Simulation summary

revTPSS run on Ti₂MoPd intermetallic in P4/mmm, no. 123 finished: density of states within about 0.2 eV of the Fermi level = 0.700 states/eV per atom, mean Fermi velocity = 3.284 10⁵ m/s
HSE06 run on SrCu₂S₂ (strontium copper sulfide) in I4/mmm, no. 139 finished: theoretical smallest direct gap = 2.208 eV
PET-OMat-S (machine-learned potential) run on Zr₃Co₄Ge₄ (zirconium cobalt germanide) in Immm, no. 71 finished: energy of formation = -0.65 eV/atom
vdW-DF run on Mo₂Ni intermetallic in I4/mcm, no. 140 finished: volume = 14.7 Å³/atom
HSE06 run on BaTaP₂ (barium tantalum phosphide) in R3̄m, no. 166 (remark: without LO-TO splitting) finished: top optical phonon = 363 cm-1
HSE06 run on SrCuPb in I41md, on the lattice of SrCuGe finished: density of states within about 0.2 eV of the Fermi level = 0.357 states/eV per atom
MACE-MPA-0 (machine-learned potential) run on hexagonal WC in P-6m2 finished: volume = 10.2 Å³/atom; vs experiment: volume = 10.38 Å³/atom (diffraction)
PET-MAD-S 1.6+D3(BJ) (machine-learned potential) run on K₃PS₄ in I4̄3m, no. 217 finished: lowest optical phonon at the zone centre (negative if imaginary) = 65.40 cm⁻¹
SCAN run on In₂GaTe₃ (indium gallium telluride) in P3̄m1, no. 164, -2% biaxial strain in the (0001) plane finished: density of states within about 0.2 eV of the Fermi level = 0.369 states/eV per atom
r2SCAN run on thortveitite (Sc2Si2O7) in C2/m, +1.5% biaxial strain in the (100) plane finished: lowest optical phonon at the zone centre (negative if imaginary) = 140.9 cm⁻¹, mean electronic relative permittivity = 3.331, long-wavelength refractive index (mean over directions) = 1.825; vs experiment: unstrained Sc2Si2O7 (thortveitite, C2/m): refractive index = 1.793 (single crystal, at 589 nm, middle principal value)
HSE06 run on Sc₄In₂AsTe in Cmmm, no. 65 (remark: without LO-TO splitting) finished: top optical phonon = 248 cm-1
r2SCAN run on PbTe (lead telluride) in P6₃/mmc, no. 194, -0.8% uniaxial strain along [11-20] (remark: without LO-TO splitting) finished: top optical phonon = 108 cm-1; vs experiment: unstrained PbTe (Fm-3m): highest zone-centre phonon = 31.69 cm⁻¹ (300 K, zone-centre TO phonon)
MACE-MPA-0+D3(BJ) (machine-learned potential) run on InSiTe3 in P-31m, +2.4% biaxial strain in the (0001) plane, other dimensions held finished: energy relative to the unstrained cell = 11.08 meV/atom, mean in-plane stress, positive in tension = 2.303 GPa
r2SCAN run on Ra2LuBiO6 in Fm-3m finished: static permittivity = 22.7
r2SCAN run on GaIn₃As₃Sb in Cm, no. 8 finished: volume = 28.5 Å³/atom
r2SCAN run on VNi₂Si₂ (vanadium nickel silicide) in I4/mmm, no. 139 (remark: without LO-TO splitting) finished: top optical phonon = 589 cm-1